DFT results

Within HSE06, Na2ZrGe2O7 (space group No. 2) is found to have a calculated direct band gap of 5.71 eV.
Within HSE06, Al2Ge2O7 (space group No. 15) is found to have a calculated direct band gap of 5.62 eV.
K2MgSiS4 (space group Fddd) was studied in HSE06, where its calculated direct band gap equals 4.46 eV.
Within HSE06, Ca3MgCdO5 (space group No. 8) is found to have a calculated direct band gap of 4.53 eV.
Within r²SCAN, calcium ferrite-type CaAl2O4 (space group Pnma) is found to have a calculated direct band gap of 5.47 eV.
Within HSE06, MgCdO2 (space group No. 122) is found to have a calculated direct band gap of 2.65 eV, a density ρ of 5.06 g/cc and a formation energy ΔE_cp relative to the most competing phases of 73 meV/atom.
Within HSE06, Ba2Sc2O5 (space group No. 57) is found to have a calculated direct band gap of 4.18 eV and a calculated energy gap including spin-orbit interaction of 4.17 eV.
In2(CN2)3 (space group No. 167) was studied in HSE06, where its calculated direct band gap equals 3.39 eV and its calculated energy gap including spin-orbit interaction equals 3.39 eV.
EuAg2NiC16N12 (space group No. 6) was studied in HSE06, where its calculated direct band gap equals 2.00 eV.
Ag2BeSiSeS3 (space group No. 7) was studied in HSE06, where its calculated direct band gap equals 3.28 eV.
K2LiAgP2O7 (space group No. 20) was studied in r²SCAN, where its calculated direct band gap equals 3.94 eV.
Within HSE06, Si5O(AsO4)6 (space group No. 148) is found to have a calculated direct band gap of 5.86 eV.
Experiment gives K2GeO3 (phase not stated) a density of 3.4 g/cm³ (294.65 K). Within HSE06, K2GeO3 (space group No. 36) is found to have a calculated direct band gap of 4.99 eV and a density ρ of 3.01 g/cc.
Experiment gives CdP2 (P41212) a band gap of 2.02 eV (single crystal, 293 K). Within HSE06, tetragonal CdP2 is found to have a calculated direct band gap of 2.30 eV and a calculated energy gap including spin-orbit interaction of 2.12 eV.
Within HSE06, Ca3Gd9Al13Si7O44N4 (space group No. 5) is found to have a calculated direct band gap of 4.64 eV.
Within HSE06, Sr5Bi2Te2 (space group No. 14) is found to have a calculated direct band gap of 1.46 eV and a calculated energy gap including spin-orbit interaction of 1.10 eV.
Within HSE06, Mg(BF4)2 (space group No. 12) is found to have a calculated direct band gap of 11.02 eV.
Within HSE06, double perovskite LiLa2SbO6 is found to have a calculated direct band gap of 6.29 eV and a calculated energy gap including spin-orbit interaction of 6.00 eV.
W2Te3Se (space group No. 64) was studied in HSE06, where its calculated direct band gap equals 1.30 eV and its calculated energy gap including spin-orbit interaction equals 1.00 eV.
Within HSE06, Cu4ZnS3 (space group No. 119) is found to have a calculated direct band gap of 0.90 eV.
NaInS2 (space group R-3m) was studied in HSE06, where its calculated direct band gap equals 3.04 eV.
Within HSE06, Ni5Ga2O8 (space group Immm) is found to have a calculated direct band gap of 3.88 eV, a density ρ of 6.47 g/cc and a formation energy ΔE_cp relative to the most competing phases of 84 meV/atom.
Within HSE06, CeCmO4 (space group No. 123) is found to have a calculated direct band gap of 1.49 eV.
Within HSEsol, LaSb3S6 (space group No. 14) is found to have a calculated direct band gap of 2.07 eV, a calculated energy gap including spin-orbit interaction of 2.01 eV, a density ρ of 4.77 g/cc and a formation energy ΔE_cp relative to the most competing phases of 14 meV/atom.
Ba2U2O7 (space group No. 227) was studied in HSE06, where its calculated direct band gap equals 2.26 eV.
HgCd3TeSe3 (space group R3m) was studied in HSE06, where its calculated direct band gap equals 0.97 eV and its calculated energy gap including spin-orbit interaction equals 0.79 eV.
Cs2B6H6 (space group No. 225) was studied in HSE06, where its calculated direct band gap equals 5.34 eV and its calculated energy gap including spin-orbit interaction equals 5.16 eV.
HgZnSi2As4 (space group No. 82) was studied in HSE06, where its calculated direct band gap equals 1.43 eV and its calculated energy gap including spin-orbit interaction equals 1.32 eV.
LaCu3Se3 (space group No. 62) was studied in HSE06+D3, where its calculated direct band gap equals 1.60 eV, its calculated energy gap including spin-orbit interaction equals 1.43 eV, its density ρ equals 7.14 g/cc and its formation energy ΔE_cp relative to the most competing phases equals -3 meV/atom.
Cs2AgVTe4 (space group No. 70) was studied in HSE06, where its calculated direct band gap equals 1.72 eV and its calculated energy gap including spin-orbit interaction equals 1.37 eV.
RbHfAsS (space group P4/nmm) was studied in HSE06, where its calculated direct band gap equals 0.66 eV and its calculated energy gap including spin-orbit interaction equals 0.37 eV.
LuSc3O6 (space group No. 206) was studied in HSE06, where its calculated direct band gap equals 5.51 eV, its calculated energy gap including spin-orbit interaction equals 5.49 eV, its density ρ equals 5.44 g/cc and its formation energy ΔE_cp relative to the most competing phases equals 20 meV/atom.